Computed values

WMoS4 (tungsten molybdenum sulfide) (P-6m2, hexagonal), under biaxial strain of +1.5% in the (0001) plane / PBE+D3(BJ) / calculated band-gap energy: 0.7 eV [lab value: unstrained WMoS4 (alloy, P63/mmc): band gap = 1.4 eV (photoluminescence at ambient conditions)]
NbWS4 (niobium tungsten sulfide) (P-6m2, hexagonal), under biaxial strain of +0.5% in the (0001) plane / PBE+D3(BJ) / ε_⊥ (normal to the (0001) plane): -0.103 %
ScCu2GaO4 (scandium copper gallium oxide) (P-3m1, trigonal) / GGA-PBEsol / C33: 440.7 GPa / C44: 22.88 GPa / Poisson's ratio from the Hill-averaged bulk and shear moduli: 0.353 / polycrystalline longitudinal sound velocity: 6.401 km/s / S-wave velocity of the polycrystalline material: 3.052 km/s / elastic Debye temperature θ_D: 449.1 K
Si6C5Ge (Cm, monoclinic), under biaxial strain of -4.5% in the (010) plane / GGA-PBEsol / longest Si bond length in the first coordination shell: 2.207 Å / ε_⊥ (normal to the (010) plane): 3.160 %
α-Ga2O3 (R-3c, rhombohedral), uniaxial [0001] strain of -2% / AM05 / calculated lowest direct band-gap energy E_dir: 3.077 eV [lab value: unstrained Ga2O3 (α (corundum), R-3c): smallest direct gap = 5.3 eV]
Mo4Se7S, two-dimensional crystal / PBE0@PBE / calculated band-gap energy: 2.7 eV
InGa2SbAs2 (P3m1, trigonal) / PBE+D3 / ΔH_f: -0.2 eV per atom
Pb2ZrTiO6 (lead zirconium titanium oxide) (Pmm2, orthorhombic), under biaxial strain of -1% in the (010) plane / LDA / elastic strain energy: 1.941 meV/atom / average in-plane stress (tensile positive): -2.405 GPa
Y-Pt-Bi compound YPtBi (F-43m, cubic), uniaxial [111] strain of -1% / optB88-vdW (remark: without LO-TO splitting) / highest optical phonon frequency at Γ: 157 cm⁻¹
YPd2Si2 (yttrium palladium silicide) (I4/mmm, tetragonal) / r2SCAN+rVV10 / density of states within about 0.2 eV of the Fermi energy: 0.456 states/eV per atom
Cd3S2Se (Cm) / GGA-PBEsol / calculated band-gap energy: 0.8 eV
BaCuP (barium copper phosphide) (P63/mmc, hexagonal), uniaxial [0001] strain of +0.5% / LDA / V/N: 22 Å3/atom